First-principles data

SnS₂ (tin disulfide) in Fd-3m
functional: r2SCAN+rVV10
static dielectric constant: 12.5
experiment: SnS2 (P-3m1): static permittivity = 6.2 (along c, infrared reflectivity)

PbS₂ (lead(IV) sulfide) in I4/mcm
functional: HSE06
calculated smallest direct gap: 1.34 eV
calculated Eg^SOC: 0.18 eV

K₂RuONI₅ in Pnma
functional: r2SCAN+rVV10
calculated E_gap: 1.57 eV

Mo3Re in Pm-3n
functional: r2SCAN
calculated E_gap: 0.00 eV
experiment: band gap = 0 eV (A15, a metal, no gap)

Ca3Al2As4 in Pnnm
functional: r2SCAN+rVV10
atomic volume: 23.8 Å3/atom

PdAuBe in P4mm
functional: r2SCAN
volumetric mass density: 13.01 g/cm^3
atomization energy per atom: 4.10 eV atom⁻¹
electronic DOS g(EF): 0.312 per eV per atom

ordered Hf₀.₅Ti₀.₅O₂ in P2₁/c
functional: r2SCAN
volumetric mass density: 7.16 g/cm^3
energy above the convex hull of competing phases: 28 meV atom⁻¹
atomization energy per atom: 7.27 eV atom⁻¹
experiment: Hf0.5Ti0.5O2 (Pbcn): density = 7.21 g/cm³

KIr₂As₂ in I4/mmm
functional: r2SCAN+rVV10, from the Fermi surface
⟨ωp⟩: 3.48 eV

CaCo₂O₄ in P2₁/m
functional: r2SCAN+U
volumetric mass density: 4.93 g/cm^3
energy above the convex hull of competing phases: -38 meV atom⁻¹

MgZr in Pm-3m
functional: r2SCAN
atomic volume: 21.8 Å3/atom

Zr2Al3 in Fdd2
functional: r2SCAN
E_form: -0.57 eV atom⁻¹
experiment: formation enthalpy = -270 kJ/mol (Knudsen effusion)

NaCuCO3 in Ibca
functional: an independent-particle absorption spectrum (r2SCAN+rVV10, shifted to HSE06's gap)
589 nm birefringence: 0.160
refractive index at a wavelength of 589 nm: 1.97
calculated optical absorption edge minus bandgap: 0.06 eV

Th₃Si₄ in Immm
functional: r2SCAN
atomic volume: 22.6 Å3/atom

HfTaTc in Cmcm
functional: PBEsol
atomic volume: 17.2 Å3/atom

YAl2Si2 in P-3m1
functional: r2SCAN
ρph(300 K) along the best-conducting direction (r2SCAN): 10.48 micro-ohm cm
ρ_max/ρ_min over crystal directions in r2SCAN: 10.88
phonon-limited resistivity at 77 K from the Ziman formula (r2SCAN): 1.90 micro-ohm cm
temperature coefficient of the phonon-limited resistivity at 300 K: 0.389 % per K
r2SCAN Drude scattering time τ at 300 K: 14.6 fs
intraband plasma energy at the r2SCAN level: 4.73 eV

TlIF in C2/m
functional: derived from perturbation theory for the dielectric response (r2SCAN)
partial birefringence nγ − nβ: 0.441

LiZn₂Cl₅ in P2₁
functional: r2SCAN
electronic contribution to the dielectric constant: 2.84

LiMnP in P4/nmm
functional: r2SCAN+rVV10
volumetric mass density: 3.18 g/cm^3
energy above the convex hull of competing phases: -78 meV atom⁻¹
atomization energy per atom: 3.63 eV atom⁻¹
experiment: density = 3.05 g/cm³ (LiMnP type, measured density)

BaCd₂P₂ in P-3m1
functional: r2SCAN
atomic volume: 25.8 Å3/atom

Zn2Si2O3(PO4)2 in C2, pH: 7
functional: a Pourbaix diagram (r2SCAN, with tabulated energies of ions and oxides)
energy above the Pourbaix hull at pH = 7 and E = 1.23 V: 0.10 eV atom⁻¹
proportion of atoms other than O and H forming aqueous or gaseous species at 1.23 V and pH 7: 100 %
volume of oxygen-bearing solid decomposition products relative to the original volume at 1.23 V and pH 7: 0.0

Th2CN in P4/mmm
functional: r2SCAN
volumetric mass density: 11.06 g/cm^3
energy above the convex hull of competing phases: 8 meV atom⁻¹
atomization energy per atom: 7.17 eV atom⁻¹
electronic DOS g(EF): 0.41 per eV per atom

NbS₂Cl₂ in C2/m
functional: HSE06
calculated smallest direct gap: 2.31 eV

Zr₅Bi₃P in P6₃/mcm
functional: PBEsol
direction-averaged CLTE (PBEsol, full QHA, T = 300 K): 10.9 ×10⁻⁶ K⁻¹
PBEsol percentage of the other modes' thermal expansion cancelled at 300 K by phonons that stiffen on expansion: 0.0 %

BiMoSbO6 in Pca21
functional: r2SCAN
E_form: -1.73 eV atom⁻¹